Computed values

Formula, Symmetry, lab value, Theory, Remark, Result
gallium aluminum germanide GaAl14Ge, "Amm2, no. 38", -, DFT (r2SCAN), -, shear modulus 27.7 GPa; Young's modulus 75.0 GPa; Poisson ratio 0.36; density 3.34 g/cm³; hydrostatic bulk modulus 86.5 GPa; universal anisotropy index 0.23
intermetallic Sr2Zn3InGa4, "P-4m2, no. 115", -, DFT (r2SCAN), -, bulk modulus 58 GPa
Rb3K3HgBr8, R-3m, -, r2SCAN+rVV10, -, distance to the next valence band 0.00 eV
intermetallic In6Al7, "R-3m, no. 166", -, DFT (r2SCAN), -, mean Bader charge (In) -0.06 e; mean Bader charge (Al) 0.05 e
RbScCl4, Pbcn, -, r2SCAN+rVV10, -, distance to the next valence band 0.00 eV
Fr2CoSiO4, "Cmc21, no. 36", -, r2SCAN+U, -, Curie Weiss temperature -12 K
zirconium niobium carbide ZrNbC2, "P4/mmm, no. 123", "Zr0.5Nb0.5C (alloy, Fm-3m): Young's modulus = 451 GPa (before irradiation)", DFT (r2SCAN), -, shear modulus 197 GPa; Young's modulus 475 GPa; Poisson ratio 0.21; density 7.15 g/cm³; hydrostatic bulk modulus 270 GPa; universal anisotropy index 0.07
Pd2Cu2Au, C2/m, -, DFT (r2SCAN), -, elastic constant (C46) -12.0 GPa
yttrium bromide YBr, "R-3m, no. 166", -, r2SCAN+rVV10, -, magnetic moment 0.0 μB/atom
EuLu2Po4, "P2/m, no. 10", -, r2SCAN+rVV10, -, mean Bader charge (Eu) 1.36 e; mean Bader charge (Lu) 1.74 e; mean Bader charge (Po) -1.21 e
Y2MgVO6, R-3, -, r2SCAN+U, -, electron effective mass 5.60 m_e
ScCo2NiC, P4/mmm, -, DFT (r2SCAN), "metallic, and in good metals electrons carry most of the heat", bulk over shear modulus 2.10; longitudinal sound speed 6.73 km/s; transverse sound speed 3.63 km/s; mean sound speed 4.06 km/s; Debye temperature 536 K; minimum lattice thermal conductivity 1.5 W/(m K)
Na3MnNp2Te6, C2/m, -, r2SCAN+rVV10, -, "electrons per atom (filled shells, Mn 3d) 5.3; band centre from the Fermi level (filled shells, Mn 3d) -3.45 eV; electrons per atom (filled shells, Np 6d) 2.2; electrons per atom (filled shells, Np 5f) 4.1; band centre from the Fermi level (filled shells, Np 5f) -0.91 eV; electrons per atom (filled shells, Te 5s) 1.7"
nickel cobalt germanide Ni2CoGe, "P4/mmm, no. 123", -, DFT (r2SCAN), -, interband ε2 (0.5 eV) 34; interband ε2 (0.75 eV) 45; interband ε2 (1 eV) 48; interband ε2 (1.25 eV) 52; interband ε2 (1.5 eV) 45; interband ε2 (2 eV) 30
La4Pd3Sn, Pmm2, -, DFT (r2SCAN), -, resistivity times mean free path along worst axis 62.2 ×10⁻¹⁶ Ω m²
intermetallic ZrNiCuGa, "F-43m, no. 216", -, DFT (r2SCAN), -, unscreened plasma energy of free electrons 3.45 eV; lowest plasmon 15.31 eV; interband onset 0.48 eV; sunlight absorbed by an opaque piece 49 %; daylight through a 10 nm film 32 %; mean interband ε2 from 800 to 2500 nm 30
alpha-Li3Fe2(PO4)3, -, Li3Fe2(PO4)3 (R-3): volume = 11.19 Å³/atom (diffraction), r2SCAN+U, -, volume 11 Å³/atom
C16H17ClO4, "P-1, no. 2", -, r2SCAN+rVV10, -, "electrons per atom (filled shells, Cl 3p) 5.1; band centre from the valence band top (filled shells, Cl 3p) -3.73 eV"
lithium palladium neptunium sulfide Li4PdNp3S8, "C2/m, no. 12", -, DFT (r2SCAN), -, states at Fermi level with spin-orbit coupling 0.43 per eV per atom
C14H12O5, P-1, -, r2SCAN+rVV10 shifted to the HSE06 gap, -, onset of direct absorption at 1 per μm 3.62 eV; computed onset above band gap 0.06 eV; onset of direct absorption at 10 per μm 3.69 eV; direct absorption at 589 nm 0.00 per μm; efficiency of an ideal solar cell 0.5 μm thick by direct absorption 0.8 %
double perovskite Ca2FeOsO6, "P21/c, no. 14", -, r2SCAN+U, -, electron effective mass 3.10 m_e
PaFeAsN, "P4/nmm, no. 129", -, DFT (r2SCAN), -, reflectance (450 nm) 34 %; reflectance (550 nm) 37 %; reflectance (633 nm) 51 %; reflectance (650 nm) 52 %
sodium promethium actinium sulfide Na3Pm2AcS6, "C2/m, no. 12", -, r2SCAN+rVV10, -, electron density of states mass 1.1 m_e; effective density of conduction states at 300 K 2.7e+19 per cm³; distance to the next conduction band 0.46 eV; hole mass 1.5 m_e; hole density of states mass 4.3 m_e; effective density of valence states at 300 K 2.2e+20 per cm³
lead uranium sulfide Pb2US4, "Pbam, no. 55", -, r2SCAN+rVV10, -, electron effective mass 2.70 m_e
AgCd3Hf3F20, P63/m, -, r2SCAN shifted to the HSE06 gap, -, refractive index at long wavelengths 1.63; electronic permittivity 2.64; refractive index at 589 nm 1.75; birefringence at long wavelengths 0.330; birefringence at 589 nm 0.616; onset of direct absorption at 1 per μm 2.85 eV
NbV2O6, P1, -, r2SCAN+U, -, elastic constant (C24) 7.3 GPa; elastic constant (C25) 8.4 GPa; elastic constant (C26) -16.1 GPa; elastic constant (C34) 0.1 GPa; elastic constant (C35) 16.3 GPa; elastic constant (C36) -4.8 GPa
intermetallic BaCa2Rh, "Cmcm, no. 63", -, DFT (r2SCAN), -, absorption of a small sphere in water (400 to 700 nm) 26 μm²/μm³; absorption of a small sphere in water (700 to 1350 nm) 7.5 μm²/μm³
K3LaBi2S6, C2/m, -, r2SCAN+rVV10 shifted to the HSE06 gap, -, onset of direct absorption at 1 per μm 3.38 eV; computed onset above band gap 0.36 eV; onset of direct absorption at 10 per μm 3.45 eV; direct absorption at 589 nm 0.00 per μm; efficiency of an ideal solar cell 0.5 μm thick by direct absorption 1.8 %
tantalum tin boride Ta3SnB2, "P63/mmc, no. 194", -, DFT (r2SCAN), -, states at the Fermi level 0.29 per eV per atom
Ni7SbAs2, "I4/mmm, no. 139", -, DFT (r2SCAN), -, quadrupole coupling size (As) 24.7 MHz; highest NQR line (As) 12.4 MHz
rubidium thallium calcium bromide Rb2TlCaBr5, "P4/mmm, no. 123", -, r2SCAN+rVV10, -, formation energy -1.8 eV/atom
intermetallic GdPdIn, "P-62m, no. 189", -, DFT (r2SCAN), -, "electrons per atom (filled shells, Gd 5d) 2.0; band centre from the Fermi level (filled shells, Gd 5d) -2.32 eV; electrons per atom (filled shells, Gd 4f) 7.0; band centre from the Fermi level (filled shells, Gd 4f) -5.53 eV; electrons per atom (filled shells, Pd 4d) 9.3; band centre from the Fermi level (filled shells, Pd 4d) -3.34 eV"